Calculated properties

In the lab, Al2O3 (corundum, R-3c) shows a highest zone-centre phonon of 751 cm⁻¹ (ceramic, Raman backscattering).
Q: What does LDA give for Al2O3 [P63/mmc] (remark: without LO-TO splitting)?
A: The highest zone-center phonon frequency is 857 cm⁻¹.

Q: What does v2-sregTM give for Zn5HgS4Te2 [R3]?
A: The calculated smallest direct gap is 0.827 eV.

Q: What does PET-MAD-S 1.6 (machine-learned potential) give for SrMg2Br6 [P-62m]?
A: The lowest optical phonon at the zone centre (negative if imaginary) is -181.3 cm⁻¹.

Q: What does PBEsol give for ordered Ba0.5Sr0.25Ca0.25 [Cmm2]?
A: The density of states within about 0.2 eV of the Fermi level is 1.224 states/eV per atom, the shear modulus (Hill average) is 5.57 GPa, the Young's modulus (Hill average) is 14.36 GPa, the Drude plasma energy (mean over directions) is 2.177 eV, the resistivity times mean free path, ρλ (mean over directions) is 34.06 10⁻¹⁶ Ω m² and the Poisson's ratio (Hill average) is 0.289.

Task: estimate the r2SCAN result for Zn5Cd2S5Te2 [R3m].
Answer: lowest optical phonon at the zone centre (negative if imaginary) 26.17 cm⁻¹

Task: estimate the evGW@r²SCAN result for Ga2SrP2 [P63/mmc] (using the SrAl2P2 cell parameters).
Answer: calculated smallest direct gap 1.398 eV

Q: What does SCAN+rVV10 give for Rb4OBrI [I4mm]?
A: The formation energy is -1.65 eV per atom.

Task: estimate the r2SCAN result for Zn2RuLu [I4/mmm].
Answer: calculated band gap 0.00 eV

Q: What does MACE-MPA-0 (machine-learned potential) give for ordered Ta1.5Nb1.5Ir [R32]?
A: The bulk modulus is 248 GPa.

Q: What does PBEsol give for NbAg3S4 [P-43m]?
A: The calculated smallest direct gap is 1.980 eV.

Q: What does HISS give for TiSiO4 [I41md]?
A: The hole mass (harmonic mean over directions) is 1.476 m_e.

Q: What does HSE06 give for AlGaS5 [I-4]?
A: The mean electron effective mass is 0.60 electron masses.

Q: What does HSE06 give for half-Heusler PtScSb [F-43m]?
A: The calculated band gap is 0.96 eV.

Q: What does r2SCAN give for Ga2GeTe4 [C2/m] (remark: doubtful: this method may have relaxed the cell to another structure than the given one)?
A: The density of states within about 0.2 eV of the Fermi level is 0.138 states/eV per atom.

Task: estimate the r2SCAN result for Tl3Ag3Te4Se2 [C2/m].
Answer: density of states within about 0.4 eV of the Fermi level 0.567 states/eV per atom, highest zone-centre vibration of the computed cell 139.0 cm⁻¹ and energy of mixing from AgTlSe2 and AgTlTe2 in the R-3m structure 2.953 meV/atom

Q: What does HISS give for Rb2K2Cs4SeS3 [Fmm2]?
A: The bulk modulus is 16 GPa.